According to PBE+U, Ir2CoO6 (space group C2/c) has a volume per atom of 13.6 A^3/atom.
At the DFT (PBEsol) level, Zn7S4Se3 (space group R3m, no. 160) shows a volume per atom of 20.6 A^3/atom.
According to MACE-MPA-0+D3(BJ) (machine-learned potential), In3P2As (space group P3m1, no. 156) (P3m1 atomic arrangement with 17% mixed pairs) has a volume per atom of 26.8 A^3/atom.
According to DFT (PBEsol), SrBaRu2O6 (space group P4/mmm, no. 123) ((001)-plane biaxial strain: -1.5%) has a volume per atom of 12.1 A^3/atom.
At the DFT (PBEsol) level, In3Ga2AlP6 (space group C222, no. 21) shows a volume per atom of 22.7 A^3/atom.
According to DFT (PBE), Ca2N (space group R-3m, no. 166) has a volume per atom of 24.1 A^3/atom. When it is measured, the volume is 24.02 Å³/atom (298 K, diffraction).
According to DFT (r2SCAN), Ge9SnSi2 (space group Cm) has a volume per atom of 23.2 A^3/atom.
At the MACE-MPA-0 (machine-learned potential) level, GeTa2C2Sn (space group P3m1, no. 156) shows a volume per atom of 16.8 A^3/atom.
According to DFT-LDA, SnPbSe2 (space group P4/nmm, no. 129) has a volume per atom of 26.4 A^3/atom.
According to SevenNet-l3i5 (machine-learned potential), Pd3Bi2Se2 (space group R-3m, no. 166) has a volume per atom of 21.7 A^3/atom.
At the PET-OMAD-S (machine-learned potential) level, HfZrC2 (space group R-3m) (+2.4% biaxial strain in the (11-20) plane) shows a volume per atom of 12.9 A^3/atom.
According to DFT (PBEsol), ordered Ge0.25Si0.75 (space group P3m1, no. 156) (uniaxially strained by -1.6% along [0001]) has a volume per atom of 20.5 A^3/atom.